DFT results

1. Ca3SO5 [Imm2]: RPA@r²SCAN formation energy per atom -2.10 eV atom⁻¹
2. TiMoAl2 intermetallic [Imm2], (010) surface, 6.3 Å thick film: DFT-r2SCAN surface energy 2.02 J/m^2
3. (101)-oriented MnK2Cl4Br2 surface [I4/mmm], 11.3 Å thick film: HISS theoretical E_gap 1.76 eV
4. rubidium silver tantalum sulfide (Rb2AgTaS4) [Fddd], (010) surface, 16.9 Å thick film: HSEsol electron affinity 2.72 eV
5. lanthanum aluminum tantalum oxide (LaAlTa2O8) [Cm], F-on-O substitution (F(O)) (site 4 of 8), 12.5% F-doped: DFT-r2SCAN cell length b 3.900 Å, lattice parameter c 5.650 Å, ⟨dNN⟩ at the dopant site 1.989 Å, relative variation of the volume per atom -0.140 %
6. Pt7Cu intermetallic [Fm-3m], Pd-on-Pt substitution (Pd(Pt)) (next to 12 Pt), 1 out of 28: DFT-PBEsol DOS near EF (about ±0.4 eV) 1.168 states/eV per atom
7. (100)-oriented GaFrSSe surface [P-1], 16.6 Å thick film: DFT-r2SCAN electron affinity 2.59 eV
8. Cd4Mg2Se3Te3 [Cm], Zn-on-Mg substitution (Zn(Mg)) (next to 3 Se and 1 Te), 1 out of 6: DFT-PBEsol substitution energy 1.27 eV
9. Sn3Ti2S6Se4 [P3m1]: PBEsol0 theoretical maximum gap around the Fermi energy 1.410 eV, theoretical energy gap between occupied and unoccupied states 1.410 eV
10. Fe3Sr2O3Se2 [Pbam], As-on-Se substitution (As(Se)), 1 out of 8: DFT-PBEsol DOS near EF (about ±0.4 eV) 0.584 states/eV per atom, spin polarization ratio near the Fermi energy -41.02 %, total magnetization of the cell 42.25 μ_B, largest atomic spin magnetic moment 3.108 μ_B
11. TiF (titanium monofluoride), O-on-F substitution (O(F)) in a sheet, 1 out of 18: DFT-HSE06 (remark: doubtful) work function φ 4.42 eV
12. Hf3Ir2CuAl3 [P-62m], (10-10) surface, 6.2 Å film: v2-sregTM (remark: doubtful) DOS near EF (about ±0.2 eV) 0.687 states/eV per atom
13. Ca3NiIn3Ge2 [P-62m]: r²SCAN+rVV10 DOS near EF (about ±0.2 eV) 0.257 states/eV per atom
14. hafnium palladium nickel silicide (Hf2PdNiSi2) [R3m]: DFT-HSE06 theoretical E_gap 0.78 eV
15. zirconium tin oxide (ZrSn3O8) [I-42m]: DFT-PBEsol formation energy per atom -2.08 eV atom⁻¹
16. Sc6Al2O [Fm-3m], (111) surface, 20.2 Å film: DFT-PBEsol DOS near EF (about ±0.2 eV) 1.073 states/eV per atom
17. RhCu4Zn5 intermetallic [P4/mmm]: MACE-MPA-0 (machine-learned potential) volume per atom 13.2 Å^3/atom
18. CdCu2SiSSe3 [Cm], Te-on-S substitution (Te(S)), 1 out of 4: DFT-r2SCAN substitution energy 1.03 eV
19. TaNb2Mo5 intermetallic [I4/mmm]: rMS-RPBEl DOS near EF (about ±0.2 eV) 0.530 states/eV per atom
20. AgAlS2 [Fdd2]: DFT-PBEsol (remark: doubtful: it relaxed to a cell whose proportions differ from the given one's by over 8%) volume per atom 20.7 Å^3/atom [experiment: AgAlS2 (P3m1): volume 18.14 Å³/atom (diffraction)]
21. tetra-auricupride (CuAu), Lu-on-Au substitution (Lu(Au)), 1 out of 16: DFT-r2SCAN substitution energy -1.11 eV
22. WCo5Al4 intermetallic [P4/mmm]: DFT-r2SCAN volume per atom 11.5 Å^3/atom
23. Ag3Cu4 intermetallic [R-3m]: EAM (force field) arithmetic mean of the Voigt and Reuss shear moduli 45.75 GPa, VRH-averaged elastic modulus E 123.7 GPa, elastic modulus C11 239.6 GPa, elastic modulus C12 117.0 GPa, elastic modulus C13 88.71 GPa, elastic modulus C33 199.5 GPa
24. MgZn5Se2Te4 [P3m1], neutral Se vacancy (site 2 of 2), 36-atom cell: DFT-r2SCAN average outward movement of the atoms coordinating the defect site 0.040 Å, max. displacement of host atoms 0.891 Å